Simulation summary

Ge3 Nb4 Si5 Ti4 (Pm, #6), -0.75% uniaxial strain along [100]; DFT-PBEsol; calculated band gap: 0.00 eV
S1 Se3 W2 (P3m1, #156), +1.5% uniaxial strain along [1-100], other dimensions held; DFT (LDA); calculated band gap: 0.82 eV
Zr3WRu2Si3 (Amm2), +1% biaxial strain in the (100) plane; DFT-PBEsol; calculated band gap: 0.00 eV
Hf2Ti3N5 (R-3m), +2% biaxial strain in the (0001) plane; SCAN; calculated band gap: 0.00 eV
Hf2 O8 Ti1 V1 (P-42m, #111); DFT-PBEsol; calculated band gap: 0.00 eV
Na2PdC2 (P-3m1), +2% biaxial strain in the (0001) plane, other dimensions held; HSE06@PBE; calculated band gap: 1.61 eV; vs lab value: unstrained Na2PdC2 (P-3m1): smallest direct gap = 2.09 eV (powder, diffuse reflectance)
wurtzite beryllium sulfide (P63mc, #186); GW (G0W0 from PBE); calculated band gap: 5.03 eV; vs lab value: BeS (F-43m): band gap = 5.5 eV
Ca6 O8 Sn1 (Fm-3m, #225); DFT-PBE; calculated band gap: 3.35 eV